Calculated properties

[GW (G0W0@r2SCAN)] Rb₆Au₄BrCl (No. 139), keeping the Cs₆Au₄BrCl lattice: theoretical band gap = 2.6 eV
[HSE06] Ba₂BiTaO₆ (No. 148), at 15 gigapascals: theoretical smallest direct gap = 3.298 eV [measured: Ba2BiTaO6 (R-3): band gap = 3.2 eV (film, 40 nm, optical absorption)]
[HISS] WAlS₄ (No. 65): theoretical band gap = 0.0 eV
[r²SCAN] Ti₂NbSi₃ (No. 187), keeping the Ti₂NbAl₃ lattice: resistivity times mean free path, ρλ (along c) = 33.73 10⁻¹⁶ Ω m²
[HSE06] Ru₇Ir (No. 187) (remark: doubtful: it includes the strain energy of another functional's geometry): formation energy = 0.0 eV per atom
[WC] Mn₂B₂Si (No. 65), ε_biax = -2.4% in the (001) plane, all other strains zero: density of states within about 0.2 eV of the Fermi level = 0.474 states/eV per atom
[GGA-PBEsol] Au₃P₂ (No. 115): resistivity times mean free path, ρλ (along c) = 15.85 10⁻¹⁶ Ω m²
[r²SCAN] TaAu₅ (No. 65): density = 18.37 g/cm³, mean distance to the nearest neighbour = 2.789 Å, lattice constant a = 4.407 Å, lattice constant b = 12.00 Å, lattice constant c = 3.986 Å, mean distance from the Au site to its 12 nearest neighbours = 2.928 Å
[r2SCAN+D3(BJ)] W₂Mo₂S₇Se (No. 156), under biaxial strain of -0.75% in the (0001) plane (remark: without LO-TO splitting): highest zone-center phonon frequency = 476 cm⁻¹
[HSEsol+SOC] HfZr₃C₂As₂ (No. 156): theoretical band gap = 0.0 eV
[r²SCAN] In₃Al₄P₄As₃ (No. 160): hole mass (harmonic mean over directions) = 0.294 m_e
[HSEsol+SOC] InAl₄SbAs₄ (No. 160), ε_biax = +1% in the (11-20) plane, all other strains zero: theoretical band gap = 1.0 eV
[LDA+SOC] Ir₃Co (No. 221): density of states within about 0.2 eV of the Fermi level = 1.358 states/eV per atom
[LDA] W₃SnS₇Se (No. 156): volume = 18 Å³ per atom
[PBEsol+DMFT] TiWAl (No. 107): largest lasting moment of a d shell in the paramagnet = 0.158 μB, largest instantaneous moment of a d shell = 1.595 μB, mass enhancement of the quasiparticles = 1.075
[HSE06] PdSe₂F (No. 20), +3% uniaxial strain parallel to [100]: theoretical band gap = 0.0 eV